When TlMnF4 (C2/c) is calculated with r2SCAN+U, the mass density is 6.14 g cm⁻³ and the decomposition energy ΔEd (compound minus competing phases) is -38 meV atom⁻¹.
When Bi2Ta3Te5 (I-43m, No. 217) is calculated with r2SCAN+rVV10, the magnetic moment per atom is 0.00 μ_B/atom.
We ran r2SCANh on Au3LiNa4O4 (Cm, No. 8) and found that its theoretical min. direct gap is 3.04 eV and its mass density is 6.38 g cm⁻³.
When Lu2Pt2In (P4/mbm) is calculated with PBE, the mass density is 13.28 g cm⁻³, the decomposition energy ΔEd (compound minus competing phases) is 21 meV atom⁻¹, the crystal binding energy relative to isolated atoms is 5.40 eV per atom and the electronic density of states at the Fermi level N(EF) is 0.57 per eV per atom.
We ran r2SCAN+U on Li5Al3V2O10 (C2/m) and found that its formation enthalpy is -2.79 eV per atom.
We ran PBE on CSc3Si (P4/mbm, No. 127) and found that its magnetic moment per atom is 0.00 μ_B/atom.
When VBO3 (vanadium(III) borate) (C2/m, No. 12) is calculated with PBE, the cell volume per atom is 8.0 A^3/atom. As measured, VBO3 (R-3c) has a volume of 8.64 Å³/atom (diffraction).
When Li8Zr2N5 (Imm2) is calculated with r²SCAN, the cell volume per atom is 10.9 A^3/atom.
When AsCs2NiSb (Ama2, No. 40) is calculated with r²SCAN, the theoretical VBM–CBM gap is 0.73 eV.
We ran r²SCAN on Ti4WMoGa2 (P4/mmm) and found that its magnetic moment per atom is 0.00 μ_B/atom.
When Co2HMnTi (Immm, No. 71) (transition: Curie) is calculated with r2SCAN linear response, Monte Carlo, the TC from linear-response Jij is 1177 K.
We ran r2SCAN+U on CrCuF6Rb (I-4m2, No. 119) and found that its formation enthalpy is -2.63 eV per atom.
When Ba5Zn2ON4 (I4/mmm) is calculated with HSE06, the theoretical min. direct gap is 1.33 eV.
We ran r2SCAN+D4 on Cl2IMoN (P-1, No. 2) and found that its formation enthalpy is -0.68 eV per atom.
When Mg3Bi2 (trimagnesium dibismuthide) (R32, No. 155) is calculated with PBE, the magnetic moment per atom is 0.00 μ_B/atom.
We ran r2SCAN+rVV10 on Co3Ni2Rh (P-62m, No. 189) and found that its lowest optical phonon frequency at Γ is 160 cm⁻¹ and its highest Γ-point phonon frequency without LO–TO splitting is 296 cm⁻¹.
We ran r²SCAN on F6GaNaTl2 (Fm-3m, No. 225) and found that its magnetic moment per atom is 0.00 μ_B/atom.
When LuOCl (R-3m) is calculated with r²SCAN, the cell volume per atom is 18.8 A^3/atom.
When Cs2FeMg2Te4 (Ibam, No. 72) is calculated with PBE, the magnetic moment per atom is 0.00 μ_B/atom.
We ran PBE on B4Ta5W (P4/m, No. 83) and found that its theoretical VBM–CBM gap is 0.00 eV.
When Cl7CsW2 (P42/mmc, No. 131) is calculated with r2SCAN+U+rVV10, the cell volume per atom is 25.5 A^3/atom.
When CsYSiS4 (P212121) is calculated with HSEsol, the magnetic moment per atom is 0.00 μ_B/atom.
We ran r²SCAN on Br6Li3Mo (P-62m, No. 189) and found that its magnetic moment per atom is 0.00 μ_B/atom.
When Cl6H2NSi (P1, No. 1) is calculated with r2SCAN+D4, the theoretical min. direct gap is 3.34 eV.
When CoRe3 (P63/mmc, No. 194) is calculated with r²SCAN, the formation enthalpy is -0.01 eV per atom.
When Br5HgRb3 (I4/mcm, No. 140) is calculated with r2SCAN+rVV10, the shear elastic modulus is 7 GPa and the Young's modulus is 19 GPa.
When ordered W0.5Mo0.5F3 (P31c, No. 159) is calculated with r²SCAN, the cell volume per atom is 14.0 A^3/atom.
We ran r²SCAN on AlScSi4Yb4 (P4/m, No. 83) and found that its shear elastic modulus is 56.2 GPa and its Young's modulus is 133 GPa.
When AlCrF6 (Fm-3m, No. 225) is calculated with r2SCAN+U+rVV10, the cell volume per atom is 12.6 A^3/atom.
We ran PBE on Bi2Rb2Sn (Ibam, No. 72) and found that its mass density is 4.92 g cm⁻³, its decomposition energy ΔEd (compound minus competing phases) is 9 meV atom⁻¹ and its crystal binding energy relative to isolated atoms is 2.24 eV per atom.
We ran PBE on Be2Cu7Si7Y4 (Pmm2, No. 25) and found that its incompressibility is 113 GPa.
We ran r²SCAN on Ba2MnO6Tc (Fm-3m, No. 225) and found that its maximum local magnetic moment is 2.63 μ_B, its μ0M is 0.05 T and its abs((N_↑ − N_↓)/(N_↑ + N_↓)) at EF is 50 %.